Within MACE-MPA-0 (machine-learned potential), FeNiSi<sub>2</sub> (iron nickel silicide) (P2<sub>1</sub>, monoclinic) (-1.5% biaxial strain in the (001) plane) is found to have an energy difference ΔE with respect to the unstrained lattice of 6.610 meV/atom and an average in-plane normal stress (+ tensile, − compressive) of -6.805 GPa.
Sr<sub>2</sub>TiRuO<sub>6</sub> (strontium titanium ruthenium oxide) (P4/mmm, tetragonal) was studied in DFT-PBE, where its computed band gap E<sub>g</sub> equals 0.00 eV.
Within PBE+D3(BJ), SnSSe (P3m1) is found to have a VRH shear modulus G of 20.07 GPa, a modulus of elasticity (Hill average) of 50.35 GPa, a C<sub>11</sub> of 112.2 GPa, a C<sub>12</sub> of 30.33 GPa and a C<sub>13</sub> of 13.91 GPa.
Within SevenNet-0+D3(BJ) (machine-learned potential), InGa<sub>7</sub>Se<sub>7</sub>S (P3m1, trigonal) is found to have a compression modulus of 32 GPa.
Within HSE06@PBE, In2GaAlO6 (R3) (-3% biaxial strain in the (0001) plane) is found to have a computed smallest direct gap of 4.048 eV.
RuCo2PtSi8 (P4/mmm) was studied in MACE-MPA-0 (machine-learned potential) (remark: without LO-TO splitting), where its maximum zone-center phonon frequency (no LO-TO splitting) equals 353 1/cm.
Within PET-OMat-S (machine-learned potential), ZnAl2S4 (Fd-3m) is found to have a formation energy of -1.02 eV atom⁻¹.
In the lab, unstrained WSe2 (P63/mmc) shows a volume of 20.26 Å³/atom (diffraction). Within PET-OMAD-S+D3(BJ) (machine-learned potential), 2H-tungsten diselenide (+4.5% biaxial strain in the (0001) plane) is found to have an atomic volume of 20.1 Å^3/atom.